DFT results

Compound & Space group & Case & Functional & Remark & Result & experimental value \\
\hline
K$_2$NaNbO$_4$ & I-4, #82 & - & HSE06 & - & calculated band gap 5.50 eV & - \\
palmierite-type strontium orthovanadate & - & (0001) plane strained biaxially by -2.4% & HSE06 & - & calculated smallest direct gap 5.474 eV & unstrained Sr3V2O8 (rhombohedral, R-3m): optical gap = 3.85 eV (fundamental absorption boundary, optical absorption) \\
Mg$_3$Au$_4$Al & P4/mmm, #123 & - & PET-OMat-S (machine-learned potential) & without LO-TO splitting & top optical phonon 264 cm⁻¹ & - \\
fluorite-type strontium chloride & - & - & HSE06+D3 & - & calculated band gap 6.64 eV & band gap = 7.5 eV (Cl K and L2) \\